Simulation summary

PET-MAD-S 1.6 (machine-learned potential) gives monoclinic Ge2Bi2Te5 (space group Cm, no. 8) a volume per atom of 33.4 Å^3/atom. DFT (PBEsol) gives trigonal TaNbC (space group P3m1, no. 156) an average DOS within approximately ±0.2 eV of the Fermi level of 0.301 states/eV per atom, a G_Hill of 128.2 GPa, an E_Hill of 329.3 GPa, a single-crystal elastic constant C11 of 465.0 GPa, a single-crystal elastic constant C12 of 159.0 GPa and a single-crystal elastic constant C13 of 138.5 GPa. As measured, the (110) surface of ZnSe (F-43m) has an electron affinity of 4.12 eV ((110) face, photoemission ionisation energy minus band gap). HSE06@PBE predicts that a (110)-oriented surface of zinc blende ZnSe (space group F-43m, no. 216) (slab thickness = 12.2 Å) has an EA of 3.83 eV. DFT (PBEsol) gives Ge2BiSbTe5 (space group Cm) a formation energy from the elements of -0.08 eV per atom. AM05 gives a (001)-oriented surface of monoclinic GeSi2 (space group C2/c, no. 15) (hydrogen-terminated film, 6.5 Å thick) a computed band gap of 1.13 eV. PBEsol+SOC predicts that a (0001)-oriented surface of Bi-I (slab thickness = 3.9 Å) has an EA of 3.98 eV. As measured, SnO2 (P42/mnm) has an ionisation energy of 8.6 eV. PBE+D3 gives a (0001)-oriented surface of trigonal SnO2 (space group P3_221, no. 154) (slab thickness = 10.4 Å) an ionization energy of 7.23 eV. DFT (r2SCAN) predicts that a neutral nickel-on-tin antisite defect (11-fold site) in hexagonal Ni7Sn4 (space group P-6m2, no. 187) (periodic cell with 33 atoms) (remark: doubtful) has a net spin magnetisation per cell of 2.257 Bohr magnetons and a maximum local spin moment of 0.848 Bohr magnetons. DFT (r2SCAN) predicts that a neutral missing tellurium atom (3-fold site) in triclinic Sb4Se3Te3 (space group P-1, no. 2) (relative to the pure elements, supercell of 30 atoms) has an energy of formation of 1.24 eV. DFT (PBEsol) gives tetragonal SrCdF4 (space group P4/mmm, no. 123) (remark: doubtful: the cell and its end members may not have kept one structure) an E_mix (ref. CdF2 and SrF2, both Fm-3m) of 22.98 meV atom⁻¹. DFT (PBE) gives neutral interstitial lithium in hexagonal GaN (space group P6_3mc, no. 186) ((0001)-oriented, in-plane biaxial strain of +4.5%, supercell size 36 atoms) a displacement d_max of the most displaced host atom of 0.115 Å. PET-OMat-S (machine-learned potential) gives substitutional indium in 2H-Au (1 out of 36) a substitutional energy of -0.69 eV. DFT-LDA predicts that a free-standing 2D crystal of trigonal HfSeTe (space group P3m1, no. 156) (3-layer slab) has an average DOS within approximately ±0.2 eV of the Fermi level of 0.212 states/eV per atom. DFT (PBE) predicts that neutral interstitial copper in rhombohedral SnGeSi8 (space group R3m, no. 160) (periodic cell with 30 atoms) has a displacement d_max of the most displaced host atom of 0.051 Å. DFT (PBEsol) gives rhombohedral Sn2STe (space group R-3m, no. 166) an a of 4.258 Å and a length of lattice vector c of 20.62 Å. DFT (PBE) gives a (0001)-oriented surface of 4H-Ge (hydrogen-terminated film, 13.1 Å thick) (remark: doubtful: it includes the strain energy of another functional's geometry) a surface formation energy with respect to the bulk and H2 molecules of 0.281 J m-2. DFT (PBEsol) predicts that Si substituting for Ge in CdGeO3 (space group R-3c) (1 in 8) has a substitutional energy of -2.59 eV. HSE06@PBE gives a (100)-oriented surface of tetragonal In2AlSb3 (space group I-4m2, no. 119) (slab thickness = 9.1 Å) a computed direct gap Eg,dir of 1.368 eV. DFT (r2SCAN) predicts that triclinic Nb2Se3 (space group P-1, no. 2) has an average DOS within approximately ±0.4 eV of the Fermi level of 0.448 states/eV per atom. DFT (PBE) predicts that Ge3Si (space group P3m1) has an a of 4.005 Å, a length of lattice vector c of 6.609 Å, a ρ_calc of 4.449 g/cm³, an average nearest-neighbor distance ⟨dNN⟩ of 2.450 Å and a minimum interatomic distance excluding H atoms of 2.443 Å. MACE-MPA-0 (machine-learned potential) predicts that a (010)-oriented surface of orthorhombic Fe3Co2Ni (space group Cmmm, no. 65) (slab thickness = 5.8 Å) has a surface energy of 2.26 J m-2. PBE+D3 gives a sheet of BiSbSeTe2 (space group R3m) (1 layer) (remark: doubtful: it includes the strain energy of another functional's geometry) a formation energy from the elements of -0.13 eV per atom. hybrid DFT (HSE06) gives a (100)-oriented surface of orthorhombic Sn2SSe (space group Pmn2_1, no. 31) (slab thickness = 4.1 Å) a computed direct gap Eg,dir of 1.585 eV. SevenNet-l3i5+D3(BJ) (machine-learned potential) predicts that a neutral missing oxygen atom (site 5 of 6) in alpha-Bi2SeO5 (space group Aem2, no. 39) (relative to the pure elements, supercell of 32 atoms) has an energy of formation of 2.31 eV.